Simulation summary

As measured, Pt3In (Pm-3m) has a volume of 15.86 Å³/atom (diffraction). L12 Pt3In (Pm-3m) was studied in LDA, where its V/N equals 15.5 Å^3/atom.

In the lab, AlTi (tetragonal P4/mmm) shows a = 2.831, c = 4.067 Å (phase in multiphase Ta-doped Ti-Al alloy, XRD Rietveld refinement). In the lab, AlTi (γ, P4/mmm) shows a density of 3.83 g/cm³. Within PBEsol, L10 AlTi is found to have a lattice parameter a of 2.794 Å, a unit-cell parameter c of 4.041 Å, a mass density of 3.939 g cm⁻³ and a mean nearest-neighbour distance of 2.794 Å.

As measured, CuLaO2 (R-3m) has a bulk modulus of 154 GPa (delafossite, rhombohedral, powder, high-pressure XRD). Within PBEsol, delafossite CuLaO2 (R-3m, #166) is found to have a B_0 of 110 GPa.

In the lab, In (I4/mmm) shows a volume of 25.49 Å³/atom (diffraction). Within PET-MAD-S 1.6 (machine-learned potential), In (I4/mmm) is found to have a V/N of 26.0 Å^3/atom.

Within SCAN, Pb3MgSe4 (Pm-3m, #221) is found to have a V/N of 27.4 Å^3/atom.

When Al (Fm-3m) at ambient pressure is measured, the product of resistivity and mean free path is 7.6 10⁻¹⁶ Ω m² (single crystal, by Fuchs' model, residual resistivity against thickness). When Al (fcc, Fm-3m) at ambient pressure is measured, the plasma energy is 14.75 eV (optical). Within r2SCAN, alpha-Al (pressurized to 20 GPa) is found to have a density of states within about 0.2 eV of the Fermi energy of 0.292 states/eV per atom, an average v_F of 16.29 10⁵ m/s, a Drude plasma energy ħω_p averaged over directions of 12.67 eV and a direction-averaged ρλ of 5.396 10⁻¹⁶ Ω m².

In the lab, La2O3 (C-form, Ia-3) shows an optical gap of 5.6 eV (film, onset of strong absorption, UV absorption edge). Within HSE06@PBE, A-type La2O3 (pressurized to 6 GPa) is found to have a calculated E_g^dir of 5.753 eV.

D022 Ni3Nb was studied in PBEsol, where its Debye temperature (elastic) equals 476.3 K.